| formula | space group | theory | remark | result | experiment |
|---|---|---|---|---|---|
| MgHg2ZnS4 | P3m1 | HSE06 | - | computed smallest direct gap 1.390 eV | - |
| BAl3SbAs3 | P3m1 | HSE06 | - | N(E) within ~0.2 eV of E_F 0.034 states/eV per atom | - |
| 4H-SiC | P63mc | Tersoff (force field) | without LO-TO splitting | highest optical phonon frequency at Γ 974 1/cm | SiC (3-layer polytype, F-43m): highest zone-centre phonon 795 cm⁻¹ (Raman) |
| InAsS3 | Cmc21 | TASK | - | hole effective mass m_h* harmonically averaged over directions 0.703 m_0 | - |
| HfRuIrAl | F-43m | PBEsol | - | Hill shear modulus 124.9 GPa; Young's modulus (Voigt–Reuss–Hill average) 318.2 GPa; elastic constant C11 405.9 GPa; elastic constant C12 148.6 GPa; elastic constant C44 122.5 GPa; VRH Poisson's ratio 0.274 | - |
| Sn4ZrS9Te | P3m1 | HSE06+D3(BJ) | - | N(E) within ~0.4 eV of E_F 0.102 states/eV per atom; Hill shear modulus 24.59 GPa; Young's modulus (Voigt–Reuss–Hill average) 61.59 GPa; elastic constant C11 125.2 GPa; elastic constant C12 37.39 GPa; elastic constant C13 15.86 GPa | - |
| YZnCuSi2 | I-4m2 | MS2 | - | cell volume per atom 16.1 A^3/atom | - |
| BaCa2Se2S | Imm2 | DSH | - | computed E_gap 3.78 eV | - |
| NiCu2Al | P4/mmm | r2SCAN+rVV10 | - | formation energy from the elements -0.28 eV per atom | - |
| IrPdMg2 | Fm-3m | LDA | - | cell volume per atom 14.4 A^3/atom | - |
| HfZr2S3Se3 | P3m1 | LDA | - | cell volume per atom 22.1 A^3/atom | - |
| Hf2Au3Cu | P4mm | MACE-MPA-0 (machine-learned potential) | - | compression modulus 152 GPa | - |